First-principles data

1. rutile tin dioxide, -0.75% biaxial strain in the (100) plane: PET-MAD-S 1.6 (machine-learned potential) volume per atom 12.0 A^3/atom; vs experiment: unstrained SnO2 (P42/mnm): volume = 11.92 Å³/atom (diffraction)
2. BaMg7O8 (space group P-6m2): DFT (r2SCAN) volume per atom 11.1 A^3/atom
3. tetragonal Sr4GeS5 (space group #79), at 2 GPa: DFT (LDA) volume per atom 24.0 A^3/atom
4. wurtzite ZnO (space group P63mc): PBEsol+U volume per atom 10.7 A^3/atom; vs experiment: volume = 11.80 Å³/atom (diffraction)
5. Rh5Pt (space group Cmmm): DFT (r2SCAN) volume per atom 14.0 A^3/atom
6. trigonal potassium yttrium telluride KYTe2 (space group #164): DFT (r2SCAN) volume per atom 36.2 A^3/atom
7. ScPd5Sb (space group P4/mmm): DFT-PBEsol volume per atom 16.7 A^3/atom
8. rhombohedral yttrium gallium selenide Y2Ga2Se (space group #166): DFT-PBEsol volume per atom 21.4 A^3/atom
9. orthorhombic vanadium tantalum molybdenum silicide V2TaMoSi4 (space group #25): DFT-PBEsol volume per atom 14.0 A^3/atom
10. orthorhombic cesium bismuth fluoride CsBi2F7 (space group #65), -0.75% uniaxial strain along [001]: DFT-PBEsol volume per atom 19.4 A^3/atom
11. BeCu2GeSe4 (space group I-42m): r2SCAN+rVV10 volume per atom 20.0 A^3/atom
12. orthorhombic Ca2Mg2SeS3 (space group #38): DFT (LDA) volume per atom 21.6 A^3/atom
13. cubic silicon tetrafluoride (space group #217): rVV10 (remark: doubtful: two programs disagree under rVV10) volume per atom 15.0 A^3/atom; vs experiment: volume = 15.83 Å³/atom (diffraction)
14. rhombohedral In2Ga2P3Sb (space group #160): PET-OMAD-S (machine-learned potential) volume per atom 24.8 A^3/atom
15. cubic cesium cadmium tin iodide Cs2CdSnI6 (space group #225): PET-OMat-S (machine-learned potential) volume per atom 46.8 A^3/atom
16. orthorhombic K2NaLiZn2Se4 (space group #21): DFT-PBEsol volume per atom 23.9 A^3/atom
17. RbBeP (space group P63/mmc): DFT-PBEsol volume per atom 21.9 A^3/atom
18. TaIrSi (space group F-43m), -4.5% uniaxial strain along [111]: DFT (r2SCAN) volume per atom 17.0 A^3/atom; vs experiment: unstrained TaIrSi (Pnma): volume = 14.64 Å³/atom (diffraction)
19. rhombohedral palladium magnesium fluoride PdMgF6 (space group #148): DFT-PBEsol volume per atom 12.2 A^3/atom; vs experiment: volume = 12.06 Å³/atom (diffraction)
20. orthorhombic MoAl intermetallic (space group #51): vdW-DF3-opt1 volume per atom 15.2 A^3/atom
21. cubic HfPdAuGa intermetallic (space group #216): DFT (r2SCAN) volume per atom 17.0 A^3/atom
22. WMo3 (space group P4/nmm): DFT (LDA) volume per atom 15.2 A^3/atom
23. monoclinic cadmium tetraphosphide (space group #14): DFT-PBEsol volume per atom 20.1 A^3/atom; vs experiment: volume = 20.67 Å³/atom (diffraction)
24. orthorhombic platinum nickel boride PtNiB2 (space group #31): PET-OMat-S (machine-learned potential) volume per atom 9.8 A^3/atom